trigonal Ni$_{3}$PdInBi (P3m1, No. 156) | LDA (VWN) | computed bandgap 0.00 eV
antifluorite Li$_{2}$Te (Fm-3m, No. 225), +1.5% uniaxial strain parallel to [001] | PBE | computed bandgap 2.46 eV
monoclinic Y$_{2}$Sc$_{3}$AlN$_{6}$ (C2/m, No. 12), pressurized to 10 GPa | WC (remark: doubtful: the gap is so narrow that the bands may be crossed or inverted) | computed bandgap 0.02 eV
tetragonal Li$_{2}$Be$_{2}$CTe (P4mm, No. 99), pressurized to 5 GPa | PBEsol+D3 | computed bandgap 0.00 eV
Cu3Au-type Pt$_{3}$Zn, with the lattice vectors of Pt$_{3}$Ag | PW91 | computed bandgap 0.00 eV
In3SbSe6, sheet | PBE | computed bandgap 0.77 eV
Cs4GaNbBr12 (R-3m), +0.5% uniaxial strain along [1-100] | HSE06@PBE | computed bandgap 1.83 eV
tetragonal Al$_{6}$Sb$_{5}$Bi (P-4m2, No. 115) | r2SCAN | computed bandgap 1.36 eV
monoclinic Rb$_{2}$Ag$_{2}$SiGeO$_{6}$ (C2, No. 5), with the lattice vectors of K$_{2}$Ag$_{2}$SiGeO$_{6}$ | HSE06 | computed bandgap 2.90 eV
SnSb2O6 (R3), R3 order with 35% unlike pairs | PBEsol0 | computed bandgap 2.35 eV
MgSnS$_{2}$, ultrathin sheet, uniaxially strained by +4% along a shortest lattice vector, transverse dimensions unchanged | PBE | computed bandgap 1.35 eV
β-Si3N4 (P63/m), +1.5% biaxial strain in the (11-20) plane | SCAN | computed bandgap 4.64 eV; vs observed: unstrained Si3N4 (amorphous): band gap 5.0 eV (approximate value)
m-ZrO$_{2}$ | r2SCAN+rVV10 | computed bandgap 4.14 eV; vs observed: band gap 5.5 eV
trigonal Ge$_{3}$N$_{4}$ (P31c, No. 159) | HSE06@PBE | computed bandgap 3.68 eV
Pb2SnTiO6 (Pm) | HSE06 | computed bandgap 3.13 eV
rhombohedral Li$_{2}$SbVO$_{6}$ (R-3, No. 148), with the lattice vectors of Li$_{2}$SbNbO$_{6}$ | r2SCAN+rVV10 | computed bandgap 1.72 eV
Mo4S3Te5 (Cm), -3.6% uniaxial strain along [010] | HSE03 | computed bandgap 0.68 eV
trigonal PbVCSn (P3m1, No. 156), with the lattice vectors of PbSiCSn | PW91 | computed bandgap 0.00 eV
tetragonal Pb$_{4}$SnSe$_{5}$ (I4/mmm, No. 139), under biaxial strain of -2% in the (001) plane | HSE06 | computed bandgap 0.27 eV
In2GaAl3P6 (P3m1), on the lattice of In2GaAl3As6 | PBEsol0 | computed bandgap 2.01 eV
trigonal PbSbAsO$_{6}$ (P312, No. 149), under biaxial strain of +1.2% in the (0001) plane | r2SCAN | computed bandgap 2.16 eV
Ge2Ta2O7 (Fd-3m), on the lattice of Sn2Ta2O7 | PBE | computed bandgap 2.41 eV
orthorhombic LuCrGe$_{2}$ (Cmcm, No. 63) | PBE | computed bandgap 0.00 eV
rhombohedral AlBAs$_{2}$ (R3m, No. 160), +1.5% uniaxial strain parallel to [0001] | PBE0@PBE | computed bandgap 1.56 eV